First-principles data

FeB-type TiSi [Pnma], (001) surface, 4.9 Å film by DFT-LDA → work function 4.6 eV
ZrV2N3 [P-3m1], (10-10) surface, 10.4 Å film by DFT (PBE) → work function 4.4 eV
WSi2, thin film exposing the (001) face, thickness of about 8 Å, with substitution of the outermost Si by Ge by DFT (PBEsol) → work function 4.6 eV
RhCo [C2/m], (001) surface, 11.8 Å film by DFT (PBEsol) → work function 4.9 eV
ThHg2, (11-20) film, about 7 Å thick, with Zn for the outermost Hg by r2SCAN+SOC → work function 3.7 eV
trigonal Ti2NbN3 [P-3m1], (10-10) surface plane, thickness t = 10.4 Å by DFT (PBEsol) → work function 4.0 eV
HfSTe, ultrathin sheet by DFT (PBEsol) (remark: doubtful) → work function 4.8 eV
pyrite IrO2, (110) surface plane, thickness t = 3.4 Å by DFT (PBEsol) → work function 5.1 eV
orthorhombic WPtPd [Imm2], (100) surface plane, thickness t = 6.9 Å by DFT (r2SCAN) → work function 4.9 eV
hexagonal TaB2, (11-20) surface plane, thickness t = 6.2 Å by rSCAN → work function 4.9 eV; vs experiment: TaB2 (P6/mmm): work function = 4.06 eV (extrapolated to 0 K from linear high-temperature dependence)
MgAl5, thin film exposing the (010) face, approx. thickness: 7 Å, orientation: {110} (parent cubic basis), substitution: Zn for outermost Al by r2SCAN+SOC → work function 3.9 eV
SiP, neutral vacant P site (site 1 of 3) in a sheet, periodic cell with 36 atoms by PBE+D3(BJ) → work function 5.0 eV
trigonal RuCoCu2 [P3m1], (11-20) surface plane, thickness t = 3.9 Å by DFT (PBEsol) → work function 4.5 eV
tetragonal NbBi [I4_1md], (110) surface plane, thickness t = 8.2 Å by DFT (r2SCAN) → work function 3.9 eV
tetragonal WMo2 [I4/mmm], (001) surface plane, thickness t = 18.8 Å by DFT (PBE) → work function 3.8 eV
D022 TiAl3, (100) surface plane, thickness t = 3.8 Å by DFT (PBEsol) → work function 4.3 eV
Pd, (110) surface plane, thickness t = 6.9 Å by DFT-LDA → work function 5.1 eV; vs experiment: work function = 5.07 eV ((110) face, from a review of measurements)
tetragonal ZrAl3, (100) surface plane, thickness t = 6.0 Å by DFT (r2SCAN) → work function 4.4 eV; vs experiment: ZrAl3 (phase not stated): work function = 3.31 eV (1400 K, approximate)
trigonal AuCoAs2 [P-3m1], (11-20) surface plane, thickness t = 3.8 Å by DFT (r2SCAN) → work function 4.7 eV
VBr3, ultrathin sheet by WC → work function 5.6 eV
rock-salt ZrN, (110) surface plane, thickness t = 4.8 Å by DFT (PBE) → work function 3.2 eV; vs experiment: ZrN (Fm-3m): work function = 3.9 eV
tetragonal InTe [I4/mcm], (101) surface plane, thickness t = 10.7 Å by DFT (PBEsol) → work function 4.3 eV
orthorhombic FeTeSe [Pmn2_1], (100) surface plane, thickness t = 9.3 Å by DFT (PBE) (remark: doubtful) → work function 4.8 eV
NiSi, thin film exposing the (100) face, ~10 Å thick by DFT (PBE) → work function 4.8 eV
FeNiB2 [Amm2], (010) surface, 5.8 Å film by DFT (PBE) → work function 4.7 eV
TaTe4, thin film exposing the (110) face, ~9 Å thick by MS2 → work function 4.1 eV
rhombohedral VMoC2 [R-3m], (10-10) surface plane, thickness t = 5.2 Å by DFT (PBEsol) → work function 4.4 eV
hexagonal KMo3S3 [P6_3/m], (0001) surface plane, thickness t = 6.6 Å by DFT (PBE) → work function 4.0 eV
tetragonal RhNiAs [P4/nmm], (100) surface plane, thickness t = 12.4 Å by optB86b-vdW → work function 5.0 eV
tetragonal ordered Hf0.5Zr0.5N [P4/mmm], (110) surface plane, thickness t = 4.5 Å by DFT (PBEsol) → work function 2.9 eV
NbSeTe [P-3m1], sheet, 3 layers by PBE+rVV10L (remark: doubtful) → work function 5.3 eV
hcp K, (0001) surface plane, thickness t = 15.6 Å by AM05 → work function 2.3 eV; vs experiment: K (Im-3m): work function = 2.2 eV (photoelectric)